{"formula": "Hf2S", "sg": "No. 194", "case": "-0.5% biaxial strain parallel to (11-20)", "xc": "GGA-PBE", "a-axis length [Å]": 3.378, "c-axis lattice parameter [Å]": 11.75, "calculated density [g/cm3]": 11.07, "⟨dNN⟩ [Å]": 2.624, "shortest Hf–X distance (X in the first shell) [Å]": 2.624, "largest Hf–ligand distance in the first coordination shell [Å]": 2.628, "expt.": "unstrained Hf2S (P63/mmc): density 11 g/cm³ (x-ray); unstrained Hf2S (anti-2Ha-NbS2 type, P63/mmc): a = 3.37, c = 11.79 Å"}
{"formula": "W3MoS3Se5", "sg": "No. 156", "case": "under uniaxial strain of -1% in the [11-20] direction", "xc": "PBE+D3(BJ)", "a-axis length [Å]": 3.227, "c-axis lattice parameter [Å]": 25.10, "calculated density [g/cm3]": 8.399, "⟨dNN⟩ [Å]": 2.467, "shortest Se–X distance (X in the first shell) [Å]": 2.521, "largest Se–ligand distance in the first coordination shell [Å]": 2.537}
{"formula": "NaNbO3", "sg": "No. 161", "case": "+2.4% biaxial strain parallel to (0001)", "xc": "GGA-PBEsol", "a-axis length [Å]": 5.615, "c-axis lattice parameter [Å]": 13.50, "calculated density [g/cm3]": 4.429, "⟨dNN⟩ [Å]": 2.021, "shortest Na–X distance (X in the first shell) [Å]": 2.524, "largest Na–ligand distance in the first coordination shell [Å]": 2.569, "expt.": "unstrained NaNbO3 (R3c): a = 5.486, c = 13.73 Å (84 K, diffraction); unstrained NaNbO3 (orthorhombic, Pbcm): density 4.55 g/cm³"}
{"formula": "In2Ga2SSe3", "sg": "No. 156", "case": "under uniaxial strain of -1% in the [11-20] direction", "xc": "PBE+D3(BJ)", "a-axis length [Å]": 3.845, "c-axis lattice parameter [Å]": 16.33, "calculated density [g/cm3]": 5.101, "⟨dNN⟩ [Å]": 2.535, "shortest S–X distance (X in the first shell) [Å]": 2.415, "largest S–ligand distance in the first coordination shell [Å]": 2.428}
{"formula": "ordered As2Se0.5S0.5", "sg": "No. 7", "case": "pressure: 3 GPa", "xc": "r2SCAN+D3(BJ)", "a-axis length [Å]": 6.378, "lattice parameter b [Å]": 10.52, "c-axis lattice parameter [Å]": 3.766, "calculated density [g/cm3]": 5.645, "⟨dNN⟩ [Å]": 2.346, "shortest S–X distance (X in the first shell) [Å]": 2.179}
{"formula": "Cs2RbCr2F9", "sg": "No. 194", "xc": "PBE+U", "a-axis length [Å]": 6.274, "c-axis lattice parameter [Å]": 15.61}
{"formula": "Ba4Bi3", "sg": "No. 220", "xc": "r2SCAN meta-GGA", "a-axis length [Å]": 10.67, "calculated density [g/cm3]": 6.433, "⟨dNN⟩ [Å]": 3.572, "expt.": "a = 10.55 Å (diffraction)"}
{"formula": "CrWN2", "sg": "No. 25", "case": "under uniaxial strain of +2% in the [010] direction", "xc": "GGA-PBEsol", "a-axis length [Å]": 2.730, "lattice parameter b [Å]": 2.829, "c-axis lattice parameter [Å]": 4.747, "calculated density [g/cm3]": 11.95, "⟨dNN⟩ [Å]": 2.095, "shortest N–X distance (X in the first shell) [Å]": 2.091}
{"formula": "Ti3Ni3Al2", "sg": "No. 6", "case": "under uniaxial strain of +2% in the [001] direction", "xc": "GGA-PBEsol", "a-axis length [Å]": 5.035, "lattice parameter b [Å]": 4.142, "c-axis lattice parameter [Å]": 5.407, "calculated density [g/cm3]": 5.788, "⟨dNN⟩ [Å]": 2.490, "shortest Ti–X distance (X in the first shell) [Å]": 2.468}
{"formula": "HfZrNb2O8", "sg": "P2/m", "case": "+1.6% uniaxial strain along [001]", "xc": "GGA-PBE", "a-axis length [Å]": 6.136, "lattice parameter b [Å]": 3.549, "c-axis lattice parameter [Å]": 6.293, "calculated density [g/cm3]": 7.495, "⟨dNN⟩ [Å]": 2.173, "shortest Nb–X distance (X in the first shell) [Å]": 2.161}
{"formula": "Sc2InGaO6", "sg": "No. 146", "case": "-2.25% biaxial strain parallel to (0001)", "xc": "GGA-PBEsol", "a-axis length [Å]": 5.181, "c-axis lattice parameter [Å]": 14.31, "calculated density [g/cm3]": 5.547, "⟨dNN⟩ [Å]": 1.996, "shortest In–X distance (X in the first shell) [Å]": 2.092, "largest In–ligand distance in the first coordination shell [Å]": 2.241}
{"formula": "Ni9Al3C", "sg": "No. 123", "case": "-2.4% biaxial strain parallel to (001)", "xc": "GGA-PBE", "a-axis length [Å]": 3.619, "c-axis lattice parameter [Å]": 10.86, "calculated density [g/cm3]": 7.254, "⟨dNN⟩ [Å]": 2.232, "shortest Ni–X distance (X in the first shell) [Å]": 1.810, "largest Ni–ligand distance in the first coordination shell [Å]": 2.559}